Calculated properties

compound  symmetry  case  functional  remark  result  measured
Y3AsS2  Immm  -  rev-vdW-DF2  doubtful: it includes the strain energy of another functional's geometry  formation energy from the elements -2.04 eV atom⁻¹  -
monoclinic SrGeN$_2$  P2$_1$/c  -  HSE06  -  unit-cell edge length a 5.978 Å; cell parameter along the b axis 7.757 Å; lattice constant c 5.619 Å  -
CrB2  P63/mmc  -  MS0  -  mean density of states in a window of roughly ±0.4 eV centred on E$_F$ 0.328 states/eV per atom  -
orthorhombic Au-Sn-Bi compound AuSnBi$_2$  Pmmn  (100) slab, film 5.9 angstroms in thickness  mBEEF  -  WF 4.46 eV  -
WSTe  P-6m2  P substituting for Te, 1 in 8  rVV10  -  substitution energy -0.09 eV  -
tetragonal platinum aluminum silicide Pt$_5$AlSi  P4/mmm  -  PBEsol  -  mean density of states in a window of roughly ±0.4 eV centred on E$_F$ 0.441 states/eV per atom  -
cubic Zr-Ir-Pd-Al compound ZrIrPdAl  F$\bar{4}$3m  -  PET-OMat-S (machine-learned potential)  -  B$_0$ 172 GPa  -
monoclinic tantalum vanadium nitride Ta$_{16}$V$_2$N$_9$  C2/m  dopant pair: middle  PET-OMAD-S (machine-learned potential)  -  pairwise interaction energy ΔE$_{int}$ (positive = repulsive) -0.002 eV  -
tetragonal Ta-Cr compound Ta$_8$Cr  I4/mmm  neutral V$_{\mathrm{Ta}}$ defect (8-fold site), 27-atom simulation cell  TM  -  mean density of states in a window of roughly ±0.4 eV centred on E$_F$ 1.234 states/eV per atom  -
LiTaCoGa  F-43m  Nb substituting for Ta, 1 in 8  LDA  doubtful: it includes the strain energy of another functional's geometry  substitution energy -0.09 eV  -
TiIrGe  P-6m2  -  PBEsol  -  elastic constant C$_{33}$ 375.2 GPa; elastic constant C$_{44}$ 64.61 GPa; Poisson's ratio (Hill) 0.318; polycrystalline P-wave velocity 5.294 km s⁻¹; transverse elastic wave velocity in the polycrystal 2.733 km s⁻¹; elastic-constant Debye temperature T$_D$ 371.6 K  TiIrGe (Pnma): Debye temperature 399 K (polycrystal, calorimetric, T^3 term of low-temperature specific heat)
tetragonal MgPd$_7$As$_2$Te$_2$  I4/mmm  Se$_{\mathrm{Te}}$ defect, 1 out of 4  PBEsol  -  mean density of states in a window of roughly ±0.4 eV centred on E$_F$ 0.407 states/eV per atom  -
monoclinic manganese nickel selenide MnNiSe$_4$  C2/m  -  r2SCAN+rVV10  doubtful: it includes the strain energy of another functional's geometry  formation energy from the elements -0.47 eV atom⁻¹  -
tetragonal Zr-Ru compound Zr$_5$Ru  P4/mmm  Hf$_{\mathrm{Zr}}$ defect (site 3 of 3), 1 out of 20  BEEF-vdW  -  substitution energy 0.06 eV  -
Bi3Te2Se2  C2/m  -  r²SCAN  -  unit-cell edge length a 14.39 Å; cell parameter along the b axis 4.346 Å; lattice constant c 7.610 Å; calculated density 7.279 g/cm3; nearest-neighbor distance averaged over all atoms 2.963 Å; ∠(a, c) of the conventional cell 94.65 °  -
hexagonal TaNbCAs  P$\bar{6}$m2  Bi$_{\mathrm{As}}$ defect (next to 6 Nb), 1 out of 8  r²SCAN  -  substitution energy 2.55 eV  -
rhombohedral Ru-Pt-Al compound Ru$_3$PtAl$_4$  R$\bar{3}$m  -  HSE06  -  mean density of states in a window of roughly ±0.4 eV centred on E$_F$ 0.204 states/eV per atom  -
Ta5Rh4Pd  P4/mmm  (101) surface, 11.2 Å film  r2SCAN+SOC  -  calculated bandgap 0.00 eV  -
monoclinic hafnium tantalum carbide HfTa$_7$C$_8$  P2/m  neutral Hf$_{\mathrm{Ta}}$ defect (site 5 of 5), 32-atom simulation cell  r²SCAN  -  average outward relaxation of the first-neighbor shell around the defect 0.032 Å; max. displacement of host atoms 0.034 Å  -
orthorhombic magnesium cadmium zinc telluride MgCdZn$_3$Te$_5$  Imm2  (100) slab, film 8.8 angstroms in thickness  HSE06  -  ionization potential (IP) 5.82 eV  -
tetragonal Rh-In compound RhIn$_4$  P4/mmm  (001) slab, film 6.0 angstroms in thickness  PBEsol  -  mean density of states in a window of roughly ±0.2 eV centred on E$_F$ 0.944 states/eV per atom  -
trigonal cesium silver ruthenium chloride CsAgRuCl$_6$  P312  -  PET-OMat-S (machine-learned potential)  -  formation energy from the elements -1.04 eV atom⁻¹  -
NbAu4  I4/m  (100) surface, 9.6 Å film  r²SCAN  -  mean density of states in a window of roughly ±0.2 eV centred on E$_F$ 0.658 states/eV per atom  -
ScCu2Si  Cmcm  -  PBEsol  without LO-TO splitting  highest optical phonon frequency at Γ 371 1/cm  -
Mg12CSe11  P1  close pair  r2SCAN0  doubtful: it includes the strain energy of another functional's geometry  pairwise interaction energy ΔE$_{int}$ (positive = repulsive) -1.602 eV  -
monoclinic Sc$_4$SSe$_5$  C2/m  Br$_{\mathrm{Se}}$ defect (site 1 of 3), 1 out of 15  r2SCAN+SOC  -  mean density of states in a window of roughly ±0.4 eV centred on E$_F$ 0.083 states/eV per atom  -
cubic manganese ruthenium iridium germanide MnRuIrGe  F$\bar{4}$3m  -  HSE06  -  net spin moment 1.05 μB per atom  -
monoclinic indium gallium aluminum nitride In$_2$Ga$_2$Al$_3$N$_7$  Cm  neutral Al$_{\mathrm{In}}$ defect (site 1 of 2), 28-atom simulation cell  MVS  -  calculated maximum gap around the Fermi energy 2.491 eV; calculated energy of the lowest unoccupied state relative to the highest occupied state 2.491 eV  -
H$_4$NI phase III  -  Br$_{\mathrm{I}}$ defect, 1 out of 8  HSE06+D3  -  calculated maximum gap around the Fermi energy 4.788 eV; calculated energy of the lowest unoccupied state relative to the highest occupied state 4.788 eV  -
Au8Ga2Sb  P-1  -  HISS  -  mean density of states in a window of roughly ±0.4 eV centred on E$_F$ 0.234 states/eV per atom  -
tetragonal strontium palladium silver arsenide SrPdAgAs$_2$  P4/nmm  (100) slab, film 8.8 angstroms in thickness  vdW-DF  -  mean density of states in a window of roughly ±0.2 eV centred on E$_F$ 0.365 states/eV per atom  -
monoclinic Sc-Ir-Sn compound Sc$_5$Ir$_6$Sn  C2/m  Ti$_{\mathrm{Sc}}$ defect (site 2 of 3), 1 out of 10  BEEF-vdW  -  mean density of states in a window of roughly ±0.4 eV centred on E$_F$ 0.363 states/eV per atom  -